Calculated properties

r2SCAN+rVV10 predicts that MoYSe₃ [#12] has a magnetization M of 0.00 μB/atom.
PET-MAD, harmonic, on a structure that the potential relaxed and DFT didn't predicts that SnBa₂O₃ [#14] has a frequency of the softest zone-centre optic mode with a machine-learning interatomic potential (negative when imaginary) of 39 cm⁻¹, a highest zone-centre mode wavenumber from an ML force field neglecting LO/TO splitting of 602 cm⁻¹, a lowest cell-doubling zone-boundary phonon frequency (MLIP, imaginary modes shown as negative) of 29 cm⁻¹, a largest imaginary phonon frequency from a machine-learning potential (given as negative, 0 if none) of 0 cm⁻¹, a phonon ω_max (MLIP) of 606 cm⁻¹ and a mean phonon frequency ⟨ω⟩ (MLIP) of 214 cm⁻¹.
r2SCAN predicts that PtMn₂N [#194] has a mean atomic volume of 12.1 Å3/atom.
r2SCAN+rVV10 predicts that ordered Hg₀.₅Cd₀.₅O [#51] has a modulus of rigidity (G) of 31 GPa and an elastic modulus of 87 GPa.
r2SCAN gives Mn2SiO4 [R-3] a mean atomic volume of 13.4 Å3/atom. In the lab, Mn2SiO4 (Pnma) shows a volume of 11.62 Å³/atom (diffraction).
r2SCAN predicts that TcLi₂I₆ [#162] has a bulk modulus B of 20 GPa.
r2SCAN gives HfMnSi [Pnma] a volumetric mass density of 9.26 g/cm3, an energy relative to the most stable decomposition products of -89 meV atom⁻¹, a cohesive energy per atom of 5.48 eV per atom and a density of states at the Fermi energy of 0.24 per eV per atom.
r2SCAN gives Pd₅NiB [#8] a mean atomic volume of 13.5 Å3/atom.